Q: What does TM give for La$_{2}$NiCuAs$_{2}$ in #187?
A: The density of electronic states g(E) within roughly 0.4 eV on either side of the Fermi level is 0.648 states/eV per atom.

Q: What does DFT (PBEsol) give for NbPtSi in #62?
A: The density of electronic states g(E) within roughly 0.4 eV on either side of the Fermi level is 0.577 states/eV per atom.

Q: What does r2SCAN meta-GGA give for ordered TiSe$_{0.5}$S$_{0.5}$ in #164 (m/n superlattice, m = 2, n = 2)?
A: The density of electronic states g(E) within roughly 0.4 eV on either side of the Fermi level is 0.655 states/eV per atom.

Q: What does DFT (PBEsol) give for TiNbBi in #129 (remark: doubtful: the average over energy may be far from the value at the Fermi level itself, and can even change the other way)?
A: The density of electronic states g(E) within roughly 0.4 eV on either side of the Fermi level is 0.706 states/eV per atom.

Q: What does r²SCAN-L give for Y2Ag2SiGe in P-6m2 (1 + 1 superlattice)?
A: The density of electronic states g(E) within roughly 0.4 eV on either side of the Fermi level is 0.349 states/eV per atom.

Task: estimate the DFT-LDA result for ordered Ba$_{0.5}$Sr$_{0.5}$NiSn in #8 (m/n superlattice, m = 1, n = 1).
Answer: density of electronic states g(E) within roughly 0.4 eV on either side of the Fermi level 0.587 states/eV per atom

Q: What does MGGAC give for NbS$_{2}$ in #194?
A: The density of electronic states g(E) within roughly 0.4 eV on either side of the Fermi level is 0.584 states/eV per atom.

Task: estimate the DFT-LDA result for TaNbAu6Zn4 in P4/mmm (1 + 1 superlattice).
Answer: density of electronic states g(E) within roughly 0.4 eV on either side of the Fermi level 0.418 states/eV per atom

Q: What does DFT (PBEsol) give for Ba$_{2}$RuNbO$_{6}$ in #225?
A: The density of electronic states g(E) within roughly 0.4 eV on either side of the Fermi level is 0.336 states/eV per atom, the spin polarization near the Fermi level is -41.48 % and the highest spin moment of any atom is 0.739 μB.

Q: What does SOGGA give for Co$_{2}$CuSn in #38?
A: The density of electronic states g(E) within roughly 0.4 eV on either side of the Fermi level is 1.176 states/eV per atom, the spin polarization near the Fermi level is -39.38 % and the highest spin moment of any atom is 1.069 μB.

Q: What does DFT (PBEsol) give for bct Sn in #139?
A: The density of electronic states g(E) within roughly 0.4 eV on either side of the Fermi level is 0.539 states/eV per atom, the G$_{H}$ is 12.59 GPa, the E$_{Hill}$ is 35.11 GPa, the C11 is 59.86 GPa, the C12 is 49.69 GPa and the C13 is 52.63 GPa.
Experiment gives Sn (I41/amd) a shear modulus of 18.4 GPa (cast) and a Young's modulus of 44.3 GPa (298 K, commercially pure).

Q: What does DFT (PBEsol) give for TaV$_{2}$ Laves phase in #227?
A: The density of electronic states g(E) within roughly 0.4 eV on either side of the Fermi level is 1.312 states/eV per atom, the G$_{H}$ is 40.01 GPa, the E$_{Hill}$ is 112.9 GPa, the C11 is 276.5 GPa, the C12 is 179.4 GPa and the C44 is 35.15 GPa.
As measured, it has a shear modulus of 47.8 GPa (10 K, resonant ultrasound spectroscopy). As measured, TaV2 (alloy, Im-3m) has a Young's modulus of 143.8 GPa (295 K, resonant ultrasound spectroscopy).